Calculated properties

| crystal | symmetry | case | expt. | functional | remark | result |
|---|---|---|---|---|---|---|
| KAs4O6Br | P6/mmm | on the lattice of KAs4O6Cl | - | PBE | - | theoretical bandgap energy 2.81 eV |
| Ba₂ScGaO₄F₂ | I4/mmm | -1% (110) biaxial strain | - | MACE-MPA-0 (machine-learned potential) | - | E(ε) − E(0) 1.439 meV per atom; direction-averaged in-plane stress σ_ip (positive for tension) -1.652 GPa |
| PbMoO₃ | Pm3̄m | at the lattice parameters of PbBiO₃ | - | LDA | - | theoretical bandgap energy 0.00 eV |
| CuRu | Pm3̄m | at the lattice parameters of TiRu | - | PBEsol | - | theoretical bandgap energy 0.00 eV |
| NbRu3O8 | Cmmm | -4.5% uniaxial strain along [100] | - | PBE | - | distance from Ru to its farthest first-shell neighbor 2.061 Å; average transverse strain 1.809 % |
| zinc(II) chloride | R3̄m | - | - | rev-vdW-DF2 | without LO-TO splitting | top zone-centre optical mode 251 1/cm |
| stannous sulfide | - | sheet | - | PBEsol | - | theoretical direct gap E_g,dir 1.311 eV |
| hcp iridium | P6₃/mmc | -1% (0001) biaxial strain | - | GFN1-xTB (tight binding) | - | E(ε) − E(0) 3.308 meV per atom; direction-averaged in-plane stress σ_ip (positive for tension) -3.069 GPa |
| Ga₂AlN₃ | P3m1 | biaxially strained by -1.5% in the (0001) plane, cell otherwise fixed | - | PBEsol | - | effective mass of electrons 0.24 mₑ |
| SnO | Pmn21 | - | SnO (P4/nmm): volume 17.46 Å³/atom (diffraction) | rVV10 | - | mean atomic volume 19.7 Å³ per atom |
| zinc-blende ZnSe | F4̄3m | biaxially strained by -2.25% in the (110) plane, cell otherwise fixed | unstrained ZnSe (F-43m): band gap 2.69 eV (bulk, UV-Vis absorption) | GW (G₀W₀@PBE) | - | theoretical bandgap energy 2.53 eV |
| TiRuO4 | Pmn21 | -0.75% uniaxial strain along [001] | - | PBEsol | - | mean atomic volume 10.4 Å³ per atom |